Simulation summary

Task: estimate the PBEsol result for Mg2ScAg3 [P4/mmm].
Answer: atomic volume 18 Å³/atom

Q: What does r2SCAN give for CuHg2GaSeS3 [P1]?
A: The atomic volume is 23 Å³/atom.

Task: estimate the rev-vdW-DF2 result for Sn5Ge2Si3 [R3m] (under 3 GPa).
Answer: atomic volume 27 Å³/atom

Q: What does PBEsol give for CdZn3O4 [P-4m2] (+1% [001] uniaxial strain)?
A: The atomic volume is 13 Å³/atom.

Q: What does SevenNet-l3i5 (machine-learned potential) give for Ba2AlInO5 [Fmm2]?
A: The atomic volume is 16 Å³/atom.
In experiments on Ba2AlInO5 (P63/mmc), the volume is 15.78 Å³/atom (diffraction).

Task: estimate the r2SCAN result for Nb5Ru [P4/mmm].
Answer: atomic volume 17 Å³/atom

Task: estimate the HSEsol result for Nb4B2SnGe [P-6m2].
Answer: atomic volume 15 Å³/atom

Task: estimate the PBEsol result for diamond (carbon) (-2.4% [111] uniaxial strain).
Answer: atomic volume 5 Å³/atom
Experiment gives unstrained C (Fd-3m) a volume of 5.67 Å³/atom (313 K, diffraction).

Q: What does rVV10 give for GeZr2S3Se3 [P3m1] (-0.75% biaxial strain in the (10-10) plane)?
A: The atomic volume is 23 Å³/atom.

Q: What does PET-OMAD-S (machine-learned potential) give for In5AlSb6 [P3m1]?
A: The atomic volume is 34 Å³/atom.

Q: What does rVV10 give for As4Se3Te3 [Cm]?
A: The atomic volume is 27 Å³/atom.

Q: What does EAM (force field) give for TiTa5 [P2/m]?
A: The atomic volume is 18 Å³/atom.

Q: What does PET-OMAD-S (machine-learned potential) give for Hf3NbCN3 [Pm-3m]?
A: The atomic volume is 11 Å³/atom.

Q: What does LDA give for SrMgCu [P4/nmm]?
A: The atomic volume is 24 Å³/atom.

Task: estimate the mBEEF result for Hf2Zr2C [P-3m1].
Answer: atomic volume 19 Å³/atom

Q: What does PET-OMAD-S (machine-learned potential) give for Li2SnSTe2 [P3m1]?
A: The atomic volume is 23 Å³/atom.

Task: estimate the HSE06 result for LaHgS2 [Pmma].
Answer: atomic volume 25 Å³/atom

Task: estimate the LDA result for In3GaP3As [Cm] ((001) biaxial strain, ε = -1.2%).
Answer: atomic volume 24 Å³/atom

Task: estimate the SevenNet-0 (machine-learned potential) result for Ca2Pd3Ge [R-3m].
Answer: atomic volume 19 Å³/atom

Task: estimate the r2SCAN result for Ti3MoAl4 [C2/m].
Answer: atomic volume 16 Å³/atom

Task: estimate the r2SCAN result for In3AlPSb3 [Amm2].
Answer: atomic volume 31 Å³/atom

Q: What does r2SCAN give for La2AuCu [P4/mmm]?
A: The atomic volume is 26 Å³/atom.

Q: What does SevenNet-0 (machine-learned potential) give for Hg3ZnTe4 [R3m]?
A: The atomic volume is 35 Å³/atom.

Task: estimate the r2SCAN result for HfTaGa [P4/nmm].
Answer: atomic volume 19 Å³/atom

Q: What does LDA give for InAlN2 [R-3m] ((11-20) biaxial strain, ε = -0.8%)?
A: The atomic volume is 10 Å³/atom.

Q: What does PBEsol give for Hf2ZrTiO8 [Imm2]?
A: The atomic volume is 12 Å³/atom.

Task: estimate the HISS+SOC result for BaCa2Ag [P4/mmm].
Answer: atomic volume 40 Å³/atom

Task: estimate the PBEsol result for YInTe2 [R-3m].
Answer: atomic volume 32 Å³/atom

Q: What does vdW-DF-cx give for Cd2SnS2Te [P3m1]?
A: The atomic volume is 31 Å³/atom.

Task: estimate the MS-B86bl result for VTaNbC3 [P-3m1].
Answer: atomic volume 10 Å³/atom

Task: estimate the LDA+U result for V4SnO2Se [P-6m2].
Answer: atomic volume 13 Å³/atom

Q: What does r2SCAN give for MgRh5 [R32] ((0001) biaxial strain, ε = +1.2%)?
A: The atomic volume is 14 Å³/atom.